Simulation summary

| Compound | Symmetry | System | Theory | Remark | Result | expt. |
|---|---|---|---|---|---|---|
| RuTlCsCl₆ | F-43m, #216 | - | TM | - | total magnetic moment per atom 0.2 μ_B/atom | - |
| Co₃VTa₂ | P6₃/mmc, #194 | - | r²SCAN | - | E_f -0.2 eV/atom | - |
| MoO₃ (molybdenum trioxide) | Cmcm, #63 | uniaxial strain ∥ [100]: -1% | HSE06 | - | calculated smallest direct gap 1.955 eV | MoO3 (orthorhombic alpha-MoO3, Pnma): smallest direct gap 3.2 eV (nanostructure, diffuse reflectance spectroscopy) |
| AuCl₃ (gold(III) chloride) | P2₁/c, #14 | under biaxial strain of +1% in the (001) plane | r²SCAN+D3(BJ) | - | maximum distance from Au to its first-shell neighbors 2.356 angstrom; ε_zz (z normal to the (001) plane) -1.082 % | - |
| Zn₂SrF₆ | C2/m, #12 | - | PBEsol+D3(BJ) | doubtful: it includes the strain energy of another functional's geometry | E_f -2.8 eV/atom | - |
| C₇H₆FN₃O₄S₂ | P1, #1 | under biaxial strain of +1.2% in the (001) plane | HSE06+D3 | - | calculated smallest direct gap 4.749 eV | - |
| Sn₂NbTaZrHf | C2, #5 | - | PET-OMAD-S (machine-learned potential) | - | mean atomic volume 21 Å³/atom | - |
| Ni3AuAl2 | P6/mmm | - | RPA@r²SCAN | - | E_f -0.2 eV/atom | - |
| AgPbTeF | P4/nmm | - | GGA-PBEsol | without LO-TO splitting | maximum zone-center phonon frequency (no LO-TO splitting) 224 cm⁻¹ | - |
| Pt2Mo-type Ni₂V | Immm, #71 | +4.5% shear deformation between [010] and [100] | r²SCAN+rVV10 | - | electronic DOS in a window of about ±0.2 eV centered on the Fermi energy 0.807 states/eV per atom; mean carrier speed at the Fermi energy 3.666 10⁵ m/s; strain energy 10.36 meV/atom; tangential stress 6.686 GPa | - |
| ReCaF₆ | R-3, #148 | -2.4% [0001] uniaxial strain, lateral dimensions fixed | GGA-PBEsol | - | total magnetic moment per atom 0.4 μ_B/atom | - |
| NbFe4Rh | F-43m | spins parallel | PBEsol+SOC | - | electronic DOS in a window of about ±0.2 eV centered on the Fermi energy 1.188 states/eV per atom; max. atomic spin moment m_s 1.590 μB; maximum absolute site-resolved orbital moment m_orb 0.045 μB | - |
| Ru₃NbTa₂ | P4/mmm, #123 | at 5 gigapascals | WC | - | electronic DOS in a window of about ±0.2 eV centered on the Fermi energy 0.714 states/eV per atom | - |
| NiNa₂O₃ | C2/m, #12 | - | vdW-DF3-opt2 | - | calculated bandgap energy 0.6 eV | - |
| C18H15IF3NO | P1 | - | HSE06+D3(BJ) | doubtful: it includes the strain energy of another functional's geometry | E_f -0.3 eV/atom | - |
| Co2Si3 | P-4c2 | - | N12 | doubtful: it includes the strain energy of another functional's geometry | E_f -0.6 eV/atom | - |